First-principles data

η-AuSn$_{4}$ [#68], +0.8% axial strain in the [001] direction by PBEsol (remark: without LO-TO splitting) → highest-frequency Γ mode without LO–TO splitting 139 cm-1
tetragonal CaSiP$_{2}$ [#122] by PBEsol → volume 20.9 Å^3/atom
monoclinic ordered In$_{0.25}$Al$_{0.75}$Sb$_{0.5}$As$_{0.5}$ [#8], (010)-plane biaxial strain: +1.6%, cell clamped out of plane by r2SCANh → calculated smallest valence-to-conduction band gap at the same k-point 0.611 eV
monoclinic Co$_{2}$Fe [#15] by PBEsol+DMFT → maximum long-time d-shell magnetic moment in the paramagnetic phase 1.326 Bohr magnetons, maximum instantaneous local moment of a d shell 2.201 Bohr magnetons, ratio of the quasiparticle effective mass to the band mass 2.219
ScAu2Sb [I4/mmm] by HSE06 (remark: doubtful: it includes the strain energy of another functional's geometry) → formation energy -0.54 eV per atom
MgCdSe2 [P4/mmm] by rev-vdW-DF2 (remark: without LO-TO splitting) → highest-frequency Γ mode without LO–TO splitting 175 cm-1
rhombohedral Ti$_{2}$CAs [#160] by r²SCAN → unit-cell edge length a 3.162 Å, lattice parameter c 18.39 Å, ρ 5.715 g cm⁻³, mean distance to the closest neighbouring atom 2.270 Å
Au2NiIn [I-4m2] by r2SCAN+rVV10 → volume 16.2 Å^3/atom
trigonal Ga$_{5}$AlN$_{6}$ [#156] by r2SCAN+SOC → calculated electronic band gap 2.44 eV
Rb2LiIrI4Br2 [C2/m] by r²SCAN → mean electronic dielectric constant ε$_{∞}$ 3.740, mean long-wavelength refractive index 1.934
monoclinic CaAuO$_{2}$ [#12] by MACE-MPA-0 (machine-learned potential) → Voigt–Reuss–Hill shear modulus 30.74 GPa, VRH Young's modulus 81.30 GPa, Hill-averaged Poisson ratio 0.322, longitudinal sound speed in the polycrystalline material 3.906 km/s, S-wave velocity of the polycrystalline material 2.001 km/s, elastic-constant Debye temperature T$_{D}$ 273.4 K
TiGeO4 [C2/m] by r2SCAN+D3(BJ)-ATM (remark: doubtful: it includes the strain energy of another functional's geometry) → formation energy -2.55 eV per atom
trigonal CaSn$_{2}$ [#164], +1.5% axial strain in the [11$\bar{2}$0] direction by LAK → strain energy 0.482 meV per atom, axial stress under uniaxial loading (tensile positive) 0.342 GPa
monoclinic Y$_{4}$Zr$_{3}$TaAs$_{4}$ [#12] by PBEsol → longitudinal sound speed in the polycrystalline material 4.979 km/s, S-wave velocity of the polycrystalline material 2.785 km/s, elastic-constant Debye temperature T$_{D}$ 334.8 K
orthorhombic Sc$_{2}$Ni$_{2}$Ga [#71], keeping the Sc$_{2}$Ni$_{2}$Si lattice by PBEsol (remark: without LO-TO splitting) → highest-frequency Γ mode without LO–TO splitting 302 cm-1
monoclinic Cd$_{4}$Hg$_{2}$S$_{3}$TeSe$_{2}$ [#8], (001) plane strained biaxially by -1.2% by PBEsol → strain energy 2.089 meV per atom, direction-averaged in-plane stress σ$_{ip}$ (positive for tension) -1.020 GPa
ZnAl2O4 spinel [Fd-3m], -1.5% uniaxial strain along [111] by HSE06 → calculated smallest valence-to-conduction band gap at the same k-point 5.957 eV
Sr2RuGa [R3m], +1.5% biaxial strain in the (0001) plane, other dimensions held by PBEsol (remark: without LO-TO splitting) → highest-frequency Γ mode without LO–TO splitting 229 cm-1
tetragonal VRh$_{2}$Pd [#123] by PBEsol → elastic stiffness coefficient c$_{33}$ 397.9 GPa, elastic stiffness coefficient c$_{44}$ 170.4 GPa, Drude plasma energy ħω_p averaged over directions 4.792 eV, ħω_p,ab 4.898 eV, unscreened plasma frequency along c 4.573 eV, ρ$_{0λ}$ averaged over transport directions 8.445 10⁻¹⁶ Ω m²
monoclinic AgInTe$_{2}$O$_{8}$ [#12] by HSE06 → lowest ω$_{opt}$(Γ) (< 0 if imaginary) 35.18 cm-1
monoclinic Cs$_{2}$SrSn$_{2}$Se$_{4}$ [#12] by TASK (remark: doubtful) → directionally averaged hole effective mass (harmonic mean) 0.793 m₀
tetragonal CuNi$_{2}$Co$_{3}$ [#123] by HSE06 → volume 11.5 Å^3/atom
YTiB4 [P6/mmm] by LDA → DOS near E$_{F}$ (about ±0.2 eV) 0.258 states/eV per atom
Nb6NiGa [Pm-3] by PBEsol → formation energy -0.14 eV per atom
Mo3AlGa2Sb3 [Fmm2], -2.4% biaxial strain in the (100) plane, other dimensions held by PBEsol (remark: without LO-TO splitting) → highest-frequency Γ mode without LO–TO splitting 356 cm-1
tetragonal ordered Ge$_{0.5}$Si$_{0.5}$HfSb [#115] by HSE06 → formation energy -0.56 eV per atom
cubic CrO$_{2}$ [#205] by r2SCAN+rVV10 → volume 8.7 Å^3/atom; vs lab value: CrO2 (P42/mnm): volume = 9.50 Å³/atom (diffraction)
trigonal TaTi$_{3}$C$_{2}$N$_{2}$ [#156], keeping the TaMo$_{3}$C$_{2}$N$_{2}$ lattice by HSE06 → calculated electronic band gap 0.00 eV
tetragonal ordered CaSn$_{0.5}$Ge$_{0.5}$As$_{2}$ [#82] by LDA (remark: doubtful: it includes the strain energy of another functional's geometry) → formation energy -0.46 eV per atom
tetragonal ZrGeSb [#129], +2% axial strain in the [001] direction by r²SCAN → unit-cell edge length a 3.808 Å, lattice parameter c 8.870 Å, ρ 7.375 g cm⁻³, mean distance to the closest neighbouring atom 2.859 Å, shortest Ge–X distance (X in the first shell) 2.693 Å, d$_{max}$ from Ge to its first coordination shell 2.913 Å
MgCd2ZnS2O2 [Pm] by HSE06 → calculated electronic band gap 2.28 eV
cubic Ba$_{2}$IrNiO$_{6}$ [#225], (001) plane strained biaxially by +1% by PET-OMat-S (machine-learned potential) → lowest ω$_{opt}$(Γ) (< 0 if imaginary) 91.15 cm-1